Calculated properties

r2SCAN run on PbAg2SiS3Se [P1] finished: density = 5.595 g/cm³, mean distance to the nearest neighbour = 2.334 Å, lattice constant a = 6.151 Å, lattice constant b = 6.207 Å, lattice constant c = 6.361 Å, mean distance from the Pb site to its 8 nearest neighbours = 3.289 Å
PBEsol run on GeK2SnTe4 [Fmm2] finished: density = 3.841 g/cm³, mean distance to the nearest neighbour = 2.841 Å, lattice constant a = 8.422 Å, lattice constant b = 10.41 Å, lattice constant c = 15.39 Å, mean distance from the K site to its 4 nearest neighbours = 3.399 Å
rVV10 run on NbTe2Zr2 [I4/mmm] finished: density = 6.974 g/cm³, mean distance to the nearest neighbour = 2.988 Å, lattice constant a = 3.722 Å, lattice constant c = 18.24 Å, mean distance from the Zr site to its 9 nearest neighbours = 3.061 Å
PBEsol run on Ba2SrIn [P4mm] finished: density = 4.349 g/cm³, mean distance to the nearest neighbour = 3.655 Å, lattice constant a = 4.161 Å, lattice constant c = 10.52 Å, mean distance from the In site to its 8 nearest neighbours = 3.510 Å
r2SCAN run on MoNb2Ta [Pmmm] finished: density = 11.09 g/cm³, mean distance to the nearest neighbour = 2.788 Å, lattice constant a = 3.269 Å, lattice constant b = 4.517 Å, lattice constant c = 4.693 Å, mean distance from the Ta site to its 8 nearest neighbours = 2.824 Å
r2SCAN run on CaZn3Te4 [P-4m2] finished: density = 4.849 g/cm³, mean distance to the nearest neighbour = 2.711 Å, lattice constant a = 4.421 Å, lattice constant c = 13.09 Å, mean distance from the Ca site to its 4 nearest neighbours = 3.025 Å
r2SCAN run on AsBrMgSe2 [C2/m] finished: density = 4.408 g/cm³, mean distance to the nearest neighbour = 2.527 Å, lattice constant a = 13.20 Å, lattice constant b = 3.802 Å, lattice constant c = 10.12 Å, β of the conventional cell = 90.02 °
r2SCAN run on HfO4Zr [I4_1/a] finished: density = 8.301 g/cm³, mean distance to the nearest neighbour = 2.052 Å, lattice constant a = 5.066 Å, lattice constant c = 10.40 Å, mean distance from Hf to its 4 nearest neighbours = 2.046 Å, mean distance from Zr to its 4 nearest neighbours = 2.082 Å
r2SCAN run on Au2Sc3Zn3 [P-62m] finished: density = 7.989 g/cm³, mean distance to the nearest neighbour = 2.747 Å, mean distance from the Au site to its 9 nearest neighbours = 2.792 Å
r2SCAN run on ScSn [Cmcm] finished: density = 5.724 g/cm³, mean distance to the nearest neighbour = 2.935 Å, lattice constant a = 4.246 Å, lattice constant b = 10.82 Å, lattice constant c = 4.132 Å, mean distance from the Sn site to its 9 nearest neighbours = 3.039 Å
PBEsol run on Sc6Co2NiPt3 [I4mm] finished: density = 8.849 g/cm³, mean distance to the nearest neighbour = 2.730 Å, lattice constant a = 4.496 Å, lattice constant c = 19.16 Å, mean distance from Ni to its 8 nearest neighbours = 2.764 Å, mean distance from Pt to its 8 nearest neighbours = 2.791 Å
r2SCAN run on LuZr3 [P4/mmm] finished: density = 7.544 g/cm³, mean distance to the nearest neighbour = 3.188 Å, lattice constant a = 3.188 Å, lattice constant c = 9.718 Å, mean distance from the Lu site to its 12 nearest neighbours = 3.359 Å
r2SCAN run on ZnZr2 [C2/m] finished: density = 6.723 g/cm³, mean distance to the nearest neighbour = 2.919 Å, lattice constant a = 11.77 Å, lattice constant b = 3.290 Å, lattice constant c = 6.583 Å, β of the conventional cell = 106.2 °
r2SCAN run on Cs2PbS2O8 [R-3m] finished: density = 5.052 g/cm³, mean distance to the nearest neighbour = 1.793 Å, lattice constant a = 5.714 Å, mean distance from S to its 4 nearest neighbours = 1.487 Å
r2SCAN run on F6HfMg [Fm-3m] finished: density = 4.184 g/cm³, mean distance to the nearest neighbour = 1.980 Å, lattice constant a = 7.952 Å [expt.: a = 7.916 Å (single crystal, 301 K, single-crystal X-ray diffraction)]
r2SCAN run on N2SSc3 [Immm] finished: density = 4.014 g/cm³, mean distance to the nearest neighbour = 2.245 Å, lattice constant a = 3.285 Å, lattice constant b = 4.859 Å, lattice constant c = 10.10 Å, mean distance from the N site to its 6 nearest neighbours = 2.322 Å
HSE06 run on CNNa [Pnma] finished: density = 1.014 g/cm³, mean distance to the nearest neighbour = 1.587 Å, lattice constant b = 4.318 Å, mean distance from the Na site to its 4 nearest neighbours = 2.465 Å [expt.: CNNa (Fm-3m): density 1.6 g/cm³ (298 K)]
r2SCAN run on Au5Cu [P-62m] finished: density = 17.38 g/cm³, mean distance to the nearest neighbour = 2.820 Å, lattice constant a = 4.937 Å, lattice constant c = 4.744 Å, mean distance from the Cu site to its 12 nearest neighbours = 2.859 Å
r2SCAN run on CuPtTa [P-6m2] finished: density = 16.47 g/cm³, mean distance to the nearest neighbour = 2.576 Å, lattice constant a = 4.338 Å, lattice constant c = 2.720 Å, mean distance from the Pt site to its 11 nearest neighbours = 2.732 Å
r2SCAN run on LaPdSiSn2 [I4mm] finished: density = 7.381 g/cm³, mean distance to the nearest neighbour = 2.687 Å, lattice constant a = 4.689 Å, lattice constant c = 10.45 Å, mean distance from the Sn site to its 4 nearest neighbours = 2.758 Å
r2SCAN+D3(BJ) run on TiZr2Se3S3 [P1] finished: density = 4.509 g/cm³, mean distance to the nearest neighbour = 2.512 Å, lattice constant a = 6.000 Å, lattice constant b = 6.309 Å, lattice constant c = 6.318 Å, mean distance from the Ti site to its 6 nearest neighbours = 2.512 Å
r2SCAN run on NiPt3Al [Cm] finished: density = 15.87 g/cm³, mean distance to the nearest neighbour = 2.594 Å, mean distance from Ni to its 12 nearest neighbours = 2.700 Å, mean distance from Pt to its 12 nearest neighbours = 2.719 Å
r2SCAN run on LiNaNb2O6 [R3] finished: density = 4.326 g/cm³, mean distance to the nearest neighbour = 1.960 Å, lattice constant a = 5.287 Å, lattice constant c = 14.83 Å, mean distance from Li to its 6 nearest neighbours = 2.247 Å, mean distance from Na to its 6 nearest neighbours = 2.354 Å
r2SCAN run on SrZn2AlSi [Imm2] finished: density = 4.646 g/cm³, mean distance to the nearest neighbour = 2.675 Å, lattice constant a = 4.168 Å, lattice constant b = 4.258 Å, lattice constant c = 11.02 Å, mean distance from the Sr site to its 16 nearest neighbours = 3.349 Å
r2SCAN run on CoNPdZn2 [P4/mmm] finished: density = 8.518 g/cm³, mean distance to the nearest neighbour = 2.077 Å, lattice constant a = 4.141 Å, lattice constant c = 3.525 Å, mean distance from the Zn site to its 2 nearest neighbours = 2.071 Å
PBEsol run on CuGa2Mo2Ni2Ru [C222] finished: density = 9.785 g/cm³, mean distance to the nearest neighbour = 2.603 Å, lattice constant a = 5.296 Å, lattice constant b = 7.396 Å, lattice constant c = 5.314 Å, mean distance from the Mo site to its 12 nearest neighbours = 2.641 Å
r2SCAN run on Cd2MgO6Zn3 [P3m1] finished: density = 5.694 g/cm³, mean distance to the nearest neighbour = 2.007 Å, lattice constant a = 3.309 Å, lattice constant c = 16.64 Å, mean distance from the O site to its 4 nearest neighbours = 2.050 Å
r2SCAN run on Mo2C [P-3m1] finished: density = 9.042 g/cm³, mean distance to the nearest neighbour = 2.112 Å, lattice constant a = 3.051 Å, lattice constant c = 4.645 Å, mean distance from the Mo site to its 3 nearest neighbours = 2.112 Å [expt.: density 9.06 g/cm³ (Mo2C type, hexagonal, x-ray), a = 3.002, c = 4.729 Å (Mo2C type, pseudohexagonal)]
r2SCAN run on LiIn2NbO6 [R3] finished: density = 5.824 g/cm³, mean distance to the nearest neighbour = 1.983 Å, lattice constant a = 5.361 Å, lattice constant c = 14.62 Å, mean distance from the In site to its 6 nearest neighbours = 2.186 Å
r2SCAN run on AsSb3Y4 [Pm-3m] finished: density = 5.762 g/cm³, mean distance to the nearest neighbour = 3.061 Å, lattice constant a = 6.121 Å, mean distance from Sb to its 6 nearest neighbours = 3.061 Å, mean distance from As to its 6 nearest neighbours = 3.061 Å
r2SCAN run on zinc-blende OZn, -0.8% equibiaxial strain in (110) finished: density = 5.733 g/cm³, mean distance to the nearest neighbour = 1.970 Å, shortest distance from Zn to its first shell of neighbours = 1.970 Å, longest distance from Zn to its first shell of neighbours = 1.972 Å, strain normal to the (110) plane = 0.788 % [expt.: unstrained OZn (P63mc): density 5.66 g/cm³ (300 K)]
r2SCAN run on In3Ga2B2P7 [R3m] finished: density = 4.269 g/cm³, mean distance to the nearest neighbour = 2.243 Å, lattice constant a = 3.818 Å, lattice constant c = 66.78 Å, mean distance from the B site to its 4 nearest neighbours = 2.200 Å